scheelite-type ScVO4 (I41/a) was studied in r2SCAN, harmonic, where its lowest optical phonon at Γ (negative if imaginary) by r2SCAN equals 185 cm⁻¹, its highest phonon at Γ without the LO shift by r2SCAN equals 839 cm⁻¹, its lowest phonon among the waves that double the cell (negative if imaginary) by r2SCAN equals 89 cm⁻¹, its most imaginary phonon (negative, or 0 if there is none) by r2SCAN equals 0 cm⁻¹, its top of the phonon spectrum by r2SCAN equals 916 cm⁻¹ and its mean phonon frequency by r2SCAN equals 402 cm⁻¹. When it is measured, the highest zone-centre phonon is 826.1 cm⁻¹ (powder, Raman).

Ca8Ge7AsO24 (P-1) was studied in r2SCANh, where its volume equals 10.4 Å³ per atom.

Within r2SCAN+rVV10, CdAu2GeSe2S2 (C2) is found to have a bulk modulus of 42 GPa.

Na3W2N5 (I41) was studied in an optimally tuned hybrid with spin-orbit coupling, where its computed band gap equals 3.57 eV.

Within r2SCAN meta-GGA, the (110) surface of SnHf3Sr4O12 (P-1) is found to have a surface energy of 1.32 J/m².

The (001) surface of Sc2BiO2 (I4/mmm) was studied in r2SCAN meta-GGA, where its surface energy equals 0.81 J/m².

AlZn2Ti2 (Cmmm) was studied in r2SCAN meta-GGA, where its shear modulus equals 73 GPa and its Young's modulus equals 182 GPa.

Within r2SCAN+D4, the (0001) surface of 2H-molybdenum ditelluride (P6_3/mmc) is found to have an ionization potential of 5.00 eV. Experiment gives the (0001) surface of MoTe2 (P63/mmc) an ionisation energy of 4.9 eV ((0001) face, photoemission).

Within r2SCAN meta-GGA, alpha-ditungsten carbide (P-3m1) is found to have a bulk modulus of 331 GPa.

Within r2SCAN meta-GGA, Ni24Sc6Ge12B (P2/m) (spin polarisation off) is found to have a formation energy of -0.46 eV per atom.

ordered ZrSn0.125Si0.875 (P-1) was studied in r2SCAN meta-GGA, where its net magnetic moment equals 0.00 μB per atom.

Within RPBE, the (114) surface of Pt4Sr2As2P (I-4m2) is found to have an adsorption energy of H by RPBE of -0.12 eV, an adsorption energy of CO by RPBE of -1.16 eV and an adsorption energy of H less that of CO by RPBE of 1.04 eV.